Simulation summary

Task: estimate the r2SCAN result for Pd7Mg (Fm-3m).
Answer: B0 165 GPa

Q: What does r2SCAN give for Bi10Ba8O27 (R-3)?
A: The B0 is 102 GPa.

Q: What does r²SCAN+U give for SrBi3Fe3TiO12 (R3)?
A: The B0 is 117 GPa.

Q: What does r2SCAN give for SnPd2 (Pnma)?
A: The B0 is 143 GPa.

Q: What does r2SCAN give for Cu2Ni4Y3 (C2/m)?
A: The B0 is 107 GPa.

Task: estimate the r2SCAN result for In2Sr3Ge3O12 (Ia-3d).
Answer: B0 126 GPa

Task: estimate the r2SCAN result for FePd3 (I4/mmm).
Answer: B0 186 GPa
When FePd3 (atomically ordered cubic (Cu3Au type), Pm-3m) is measured, the bulk modulus is 183 GPa (high-pressure powder neutron diffraction).

Q: What does r2SCAN give for Al9LaCa2 (R-3m)?
A: The B0 is 68 GPa.

Q: What does r2SCAN give for Ta5W2 (R-3m)?
A: The B0 is 230 GPa.

Task: estimate the r²SCAN+rVV10 result for ZnCa2Sb2 (Pnma).
Answer: B0 39 GPa

Q: What does r²SCAN+rVV10 give for Ge2SbS3 (P21/m)?
A: The B0 is 27 GPa.

Q: What does r2SCAN give for W2RhPt (Pmm2)?
A: The B0 is 320 GPa.

Task: estimate the r2SCAN result for TiCu2Ag2S4 (I-42m).
Answer: B0 64 GPa

Q: What does r2SCAN give for Y4GeO8 (Pnma)?
A: The B0 is 132 GPa.

Task: estimate the r2SCAN result for Al20Cr2La (Fd-3m).
Answer: B0 90 GPa

Task: estimate the r²SCAN+rVV10 result for W2Te3Se (P-6m2).
Answer: B0 43 GPa

Q: What does r2SCAN give for CuRu2MgY4 (R-3m)?
A: The B0 is 86 GPa.

Task: estimate the r²SCAN+rVV10 result for C10H8CuN2O6PV (P-1).
Answer: B0 22 GPa

Task: estimate the r²SCAN+rVV10 result for AlAgSe2 (P42/m).
Answer: B0 15 GPa

Task: estimate the r2SCAN result for AgPdS2O8 (C2/m).
Answer: B0 54 GPa

Task: estimate the r2SCAN result for Ba3Zn2In3 (Cmcm).
Answer: B0 30 GPa

Q: What does r2SCAN give for CoMoNbTi (F-43m)?
A: The B0 is 186 GPa.

Task: estimate the r2SCAN result for GaSr2Si (P21/m).
Answer: B0 40 GPa

Q: What does r²SCAN+U give for Zn3Mn3O8 (C2/m)?
A: The B0 is 177 GPa.